With PET-OMat-S (machine-learned potential), we obtain for Pd2Co3 (R-3m) a wavenumber of the lowest-lying optical phonon at the Brillouin zone centre (negative if imaginary) of 65.29 1/cm.
Calculations on Bi2IBr (Cm) (+3% shear strain between [100] and [010]) with PBE+D3 yield a calculated Eg (direct) of 0.341 eV. Measurements on BiBr0.5I0.5 (alloy, C2/m) find a band gap of 0.1 eV (77 K, laser ARPES on cleaved).
With hybrid DFT (HSE06), we obtain for NaLi5Sb2 (P3m1) a calculated Eg (direct) of 2.081 eV.
With DFT (PBEsol), we obtain for Sn3Ge3N8 (Pm) a shortest Sn–neighbor distance in the first coordination shell of 1.982 Å and a first-shell Sn bond distance (max.) of 2.100 Å.
With MS2, we obtain for KAg3Li4S4 (P-43m) an average electron effective mass of 0.22 m_0.
Calculations on CuAu-ordered Ga2SbAs with DFT (r2SCAN) yield a calculated Eg (direct) of 0.310 eV. Experiment gives GaAs0.5Sb0.5 (alloy, F-43m) a band gap of 0.81 eV.
With MACE-MPA-0 (machine-learned potential), we obtain for Cs2ClBr (P4/mmm) a formation energy from the elements of -1.95 eV per atom.
Calculations on GaAlSb2 (P-4m2) (+1% uniaxial strain along [110]) with PET-OMat-S (machine-learned potential) (remark: without LO-TO splitting) yield a highest phonon wavenumber at q = 0 (without LO–TO splitting) of 316 1/cm.
Calculations on antiperovskite La3InN (-3% biaxial strain in the (001) plane) with optB88-vdW yield an average DOS within approximately ±0.2 eV of the Fermi level of 0.481 states/eV per atom, a strain energy of 24.54 meV per atom and an average in-plane stress (tensile positive) of -5.069 GPa.
With DFT (PBEsol), we obtain for body-centered cubic Mo a mean atomic volume of 15.3 Å^3/atom. In experiments on it, the volume is 15.57 Å³/atom (diffraction).
With r2SCAN+D3(BJ)-ATM, we obtain for rock-salt KF (+2% uniaxial strain along [001], other dimensions held) an average electron effective mass of 0.55 m_0.
Calculations on Hg2Cd2SeTe3 (Pmmm) with PET-OMat-S (machine-learned potential) (remark: without LO-TO splitting) yield a highest phonon wavenumber at q = 0 (without LO–TO splitting) of 121 1/cm.
Calculations on ScMo2Cr (P2/m) with DFT (PBEsol) yield an average DOS within approximately ±0.2 eV of the Fermi level of 1.071 states/eV per atom and an average vF of 3.503 10⁵ m/s.
Calculations on BaSrTi2O6 (Amm2) with rigid-ion Morse (force field) (remark: doubtful) yield a mean atomic volume of 12.4 Å^3/atom.
Calculations on RhNiCu (I4mm) with SevenNet-0 (machine-learned potential) yield a wavenumber of the lowest-lying optical phonon at the Brillouin zone centre (negative if imaginary) of 131.9 1/cm.
Calculations on Y3LuO6 (R3) (+1.2% biaxial strain in the (0001) plane) with DFT (PBEsol) yield an average electron effective mass of 0.45 m_0.
Calculations on Zn7S6Se (Imm2) (-1.5% biaxial strain in the (001) plane) with DFT (PBEsol) yield a calculated Eg (direct) of 1.748 eV.
With revPBE, we obtain for cubic HfO2 (Fm-3m) a mean atomic volume of 11.0 Å^3/atom. When it is measured, the volume is 11.15 Å³/atom (diffraction).
Calculations on a two-dimensional (2D) nanosheet of Mo2Se2TeS (+1.5% biaxial strain in its plane) with CHGNet 0.3.0 (machine-learned potential) (remark: without LO-TO splitting) yield a highest phonon wavenumber at q = 0 (without LO–TO splitting) of 261 1/cm.
With DFT (PBEsol), we obtain for MnZnS2 (Cm) (+1.5% biaxial strain in the (010) plane, other dimensions held) a magnetization M of 0.00 μB/atom.
Calculations on Sn2BiNbO6 (Pmm2) with DFT-LDA yield a calculated Eg (direct) of 1.680 eV.
With DFT (PBEsol), we obtain for InGa2AsSb2 (I-4m2) a wavenumber of the lowest-lying optical phonon at the Brillouin zone centre (negative if imaginary) of 41.15 1/cm.
Calculations on CdZn7Te8 (R3m) (+1% biaxial strain in the (0001) plane) with PET-OMAD-S (machine-learned potential) yield a mean atomic volume of 29.1 Å^3/atom.
Calculations on SrHfS3 (P3m1) with DFT (PBEsol) yield a B0 of 70 GPa.
With r2SCAN+rVV10, we obtain for romarchite (SnO) a wavenumber of the lowest-lying optical phonon at the Brillouin zone centre (negative if imaginary) of 117.0 1/cm.
Calculations on InAlPAs (P3m1) with TPSS yield a calculated Eg (direct) of 0.892 eV.
With DFT (PBEsol), we obtain for CrCoCl4 (Cmmm) (at 2 GPa) a calculated electronic band gap of 0.00 eV.
Calculations on wurtzite SiGe with HSE03 yield a calculated electronic band gap of 0.85 eV. In the lab, Si0.5Ge0.5 (alloy, amorphous) shows an optical gap of 1.45 eV (film, hydrogenated a-Si,Ge:H, about 50 at.% Ge, glow discharge, Tauc plot).
Calculations on Cs2PtI3F3 (Fmm2) with DFT (r2SCAN) (remark: doubtful) yield an a-axis length of 9.167 Å.
With DFT-LDA, we obtain for GeSi3C4 (Pmm2) a mean atomic volume of 10.8 Å^3/atom.
With PET-MAD-S 1.6 (machine-learned potential), we obtain for PtSn3P2 (P1) (-1.6% biaxial strain in the (001) plane) a mean atomic volume of 22.7 Å^3/atom.
Calculations on antifluorite Na2S (+1% biaxial strain in the (001) plane, other dimensions held) with DFT (PBE) yield a wavenumber of the lowest-lying optical phonon at the Brillouin zone centre (negative if imaginary) of 177.4 1/cm, an average ε∞ of 3.491, a directionally averaged long-wavelength refractive index of 1.868 and a birefringence (ne − no) of 0.000.